{"compound": "Ti15SnO32", "space_group": "P-4m2, no. 115", "method": "r2SCANh", "volume [Å³/atom]": 11}
{"compound": "Fe4AlGe", "space_group": "C2/m, no. 12", "method": "r2SCAN+rVV10", "net magnetic moment [μB/atom]": 1.7}
{"compound": "Cu2VO3(PO4)", "space_group": "P-1", "method": "r2SCAN+U+rVV10", "formation energy [eV/atom]": -1.8}
{"compound": "MAX-phase Zr2InN (20-21)", "method": "r2SCAN+rVV10", "surface energy [J/m2]": 1.8}
{"compound": "SrNb2O6 (strontium metaniobate)", "space_group": "Pbam, no. 55", "lab value": "SrNb2O6 (P21/c): band gap 4.18 eV (powder, UV-vis diffuse reflectance absorption edge)", "method": "HSE06 hybrid DFT", "calculated least direct gap [eV]": 4.58}
{"compound": "Y6GaS4 (130)", "space_group": "Cmcm, no. 63", "method": "r2SCAN+rVV10", "surface energy [J/m2]": 1.0}
{"compound": "Cu2ZnSiTe2S2", "space_group": "C2, no. 5", "method": "HSE06 hybrid DFT", "volume [Å³/atom]": 23}
{"compound": "CuInSnSe4", "space_group": "I-4, no. 82", "system": "elements: metals", "method": "r2SCANh", "energy of the cheapest swap of two unlike atoms [eV]": 0.29}
{"compound": "HfNi4Au", "space_group": "F-43m", "method": "r2SCAN meta-GGA", "remark": "the magnetic order is undecided", "net magnetic moment [μB/atom]": 0.0}
{"compound": "K2AsH", "space_group": "Cmcm, no. 63", "method": "r2SCAN meta-GGA", "density [g/cm³]": 2.04, "energy above competing phases [meV/atom]": -45, "cohesive energy [eV/atom]": 2.21}
{"compound": "CdTi6N4", "space_group": "Cmcm", "method": "r2SCAN+rVV10", "shear modulus [GPa]": 119, "Young's modulus [GPa]": 300}
{"compound": "YbB12 (ytterbium dodecaboride)", "space_group": "Fm-3m, no. 225", "lab value": "volume 7.98 Å³/atom (160 K, diffraction)", "method": "r2SCAN meta-GGA", "volume [Å³/atom]": 8}
{"compound": "Cd2TeO5", "space_group": "C2/c, no. 15", "method": "r2SCAN meta-GGA", "formation energy [eV/atom]": -1.3}
{"compound": "Li5AlCl8", "space_group": "Cmmm, no. 65", "method": "HSE06 hybrid DFT", "calculated least direct gap [eV]": 6.88}
{"compound": "TiPtSi", "space_group": "Pnma, no. 62", "system": "Se at an interstitial site (Se_i)", "method": "r2SCAN meta-GGA", "remark": "with the framework broken", "binding energy of one added Se atom [eV]": -4.95}
{"compound": "Nb3S5 (10-1)", "space_group": "P1, no. 1", "method": "r2SCAN meta-GGA", "adsorption energy of H by r2SCAN [eV]": -0.70}
{"compound": "Ge8VAs7Te20", "space_group": "Cm, no. 8", "method": "r2SCAN+rVV10", "density [g/cm³]": 6.28, "energy above competing phases [meV/atom]": 34, "cohesive energy [eV/atom]": 3.07, "states at Fermi level [per eV per atom]": 0.19}
{"compound": "Fe2CuGe2", "space_group": "Pmma", "method": "r2SCAN meta-GGA", "bulk modulus [GPa]": 119}
{"compound": "CaRuSi2 (001)", "space_group": "P21/m, no. 11", "system": "sites: 1", "method": "RPA, on RPBE's structures", "adsorption energy of H in the RPA [eV]": -0.22, "adsorption energy of N in the RPA [eV]": -0.86, "adsorption energy of H less that of N in the RPA [eV]": 0.64}
{"compound": "CsSrCl3 (cesium strontium chloride)", "space_group": "Pnma, no. 62", "system": "native Cs interstitial (Cs_i)", "method": "the study of a defect in DD-RSH-CAM (with r2SCAN+rVV10's lattice and size correction)", "defect's donor level by DD-RSH-CAM, below the conduction-band bottom [eV]": 1.03, "defect's acceptor level by DD-RSH-CAM, above the valence-band top [eV]": 8.39, "defect's deepest level by DD-RSH-CAM, from the nearer band edge [eV]": 1.03}
{"compound": "CoIr2", "space_group": "Immm", "method": "r2SCAN meta-GGA", "largest atomic moment [μB]": 1.78, "magnetisation [T]": 0.48, "size of the spin polarisation at Fermi level [%]": 1, "lead of parallel spins over the best other order [meV per magnetic atom]": 7}
{"compound": "FeSbS", "space_group": "P21/c", "system": "(11-1) surface, no spin", "method": "r2SCAN meta-GGA", "surface energy [J/m2]": 1.1}
{"compound": "Hf3ZrN3", "space_group": "I-43m, no. 217", "method": "r2SCAN meta-GGA", "shear modulus [GPa]": 114, "Young's modulus [GPa]": 292}
{"compound": "Zr2ON2", "space_group": "C2/m, no. 12", "system": "Sb incorporated on the Zr sublattice (Sb_Zr)", "method": "the study of a defect (r2SCAN, against HSE06's band edges)", "defect's formation energy in mid-gap, under the growth that favours it [eV]": 2.06}
{"compound": "YFe5B2", "space_group": "Immm, no. 71", "method": "r2SCAN meta-GGA", "net magnetic moment [μB/atom]": 1.3}
{"compound": "Sc2Ni2Sn", "space_group": "P4/mbm", "method": "DFT (PBEsol)", "formation energy [eV/atom]": -0.6}
{"compound": "chalcopyrite ZnSiSb2", "method": "DD-r2SCANH with spin-orbit coupling", "excess of the least direct gap over the band gap by DD-r2SCANH [eV]": 0.18}
{"compound": "Sr2Ga3", "space_group": "Cmcm, no. 63", "method": "r2SCAN meta-GGA", "formation energy [eV/atom]": -0.6}
{"compound": "Er4PSe3", "space_group": "Cmmm, no. 65", "method": "r2SCAN meta-GGA", "volume [Å³/atom]": 23}
{"compound": "Sr4Bi2O", "space_group": "I4mm, no. 107", "system": "Cl at an interstitial site (Cl_i)", "method": "r2SCAN+rVV10, against HSE06's band edges", "defect's donor level, below the conduction-band bottom [eV]": 1.09, "defect's acceptor level, above the valence-band top [eV]": 0.34, "defect's deepest level, from the nearer band edge [eV]": 0.34}
{"compound": "ZrMnPt6", "space_group": "P4/mmm, no. 123", "method": "r2SCAN meta-GGA", "density [g/cm³]": 17.47, "energy above competing phases [meV/atom]": -5, "cohesive energy [eV/atom]": 6.20, "states at Fermi level [per eV per atom]": 0.68}
{"compound": "Zr2WSi2", "space_group": "P4/mbm, no. 127", "method": "r2SCAN meta-GGA", "formation energy [eV/atom]": -0.8}